Formula	Space group	Case	observed	Functional	Remark	Result
trigonal SrMg2As2	P-3m1, no. 164	-	-	GGA-PBEsol	-	volume 24.6 Å³ per atom
hexagonal Li2AuAgSn2	P-6m2, no. 187	under biaxial strain of +2% in the (0001) plane	-	LDA	-	volume 18.9 Å³ per atom
CdInAlSe4	-	sheet	-	GGA-PBE	-	ionization energy 4.97 eV
rhombohedral Li2SbNbO6	R-3, no. 148	-	-	GGA-PBEsol	-	electron effective mass 0.73 electron masses
tetragonal Ca3LaGe8	P-4m2, no. 115	under biaxial strain of -0.5% in the (100) plane	-	r²SCAN	-	density of states within about 0.4 eV of the Fermi level 0.284 states/eV per atom; energy relative to the unstrained cell 0.332 meV/atom; mean in-plane stress, positive in tension -0.507 GPa
trigonal Pb3Ge2Si	P3m1, no. 156	same cell size and shape as Sn3Ge2Si	-	GGA-PBE	-	density of states within about 0.2 eV of the Fermi level 0.117 states/eV per atom
trigonal AlNO4	P3_221, no. 154	-	-	GGA-PBE	-	density 2.832 g/cm³; mean distance to the nearest neighbour 1.449 Å; lattice constant a 4.492 Å; lattice constant c 10.57 Å; mean distance from the N site to its 4 nearest neighbours 1.380 Å
hexagonal AgAl	P-6m2, no. 187	-	AgAl (R-3m): volume 17.18 Å³/atom (diffraction)	GGA-PBEsol	-	volume 16.2 Å³ per atom
orthorhombic CePtSn	Pnma, no. 62	-	CePtSn (Pna21): volume 23.07 Å³/atom (diffraction)	GGA-PBEsol	-	volume 22.1 Å³ per atom
trigonal Hf2TiS6	P-3m1, no. 164	under biaxial strain of +0.8% in the (0001) plane	-	PBE+D3(BJ)	doubtful: the gap is so narrow that the bands may be inverted	electron effective mass 0.93 electron masses
perovskite KZnF3	-	-	volume 13.29 Å³/atom (diffraction)	r²SCAN	-	volume 13.3 Å³ per atom
rhombohedral SnGeC8	R3m, no. 160	-	-	GGA-PBE	-	volume 8.9 Å³ per atom
cubic HGaO2	P2_13, no. 198	-	HGaO2 (Pnma): band gap 4.9 eV (nanostructure, UV-vis absorption)	HSE06@PBE	-	calculated band gap 3.92 eV
PbSi3C3Sn	P3m1	+1.6% biaxial strain in the (0001) plane	-	LDA	doubtful: the k-mesh, or the interpolation on it, may be too coarse	density of states within about 0.2 eV of the Fermi level 0.236 states/eV per atom
fluorite-type SnO2	-	-	SnO2 (P42/mnm): volume 11.92 Å³/atom (diffraction)	LAK	-	volume 11.1 Å³ per atom
rhombohedral Pb4S3Se	R-3m, no. 166	-4.5% biaxial strain parallel to (0001), zero out-of-plane strain	-	MACE-MPA-0 (machine-learned potential)	-	energy relative to the unstrained cell 41.73 meV/atom; mean in-plane stress, positive in tension -5.837 GPa